Calculations on AlCuSiSe4 (I-4) (-3% equibiaxial strain in (001)) with PET-OMat-S (machine-learned potential) (remark: without LO-TO splitting) yield a maximum zone-center phonon frequency (no LO-TO splitting) of 417 cm⁻¹. Calculations on NiRb2Te2 (Immm) (+3% [100]/[010] shear strain) with PET-MAD-S 1.6 (machine-learned potential) (remark: without LO-TO splitting) yield a maximum zone-center phonon frequency (no LO-TO splitting) of 245 cm⁻¹. Experiment gives unstrained SnS2 (P-3m1) a highest zone-centre phonon of 339 cm⁻¹ (single crystal, room-temperature far-infrared reflectivity). With PBE+D3(BJ), we obtain for 2H-stannic sulfide (P-3m1) (+1% equibiaxial strain in (0001)) (remark: without LO-TO splitting) a maximum zone-center phonon frequency (no LO-TO splitting) of 327 cm⁻¹. With DFT (PBE), we obtain for Al4Sb3As (P-43m) (remark: without LO-TO splitting) a maximum zone-center phonon frequency (no LO-TO splitting) of 342 cm⁻¹.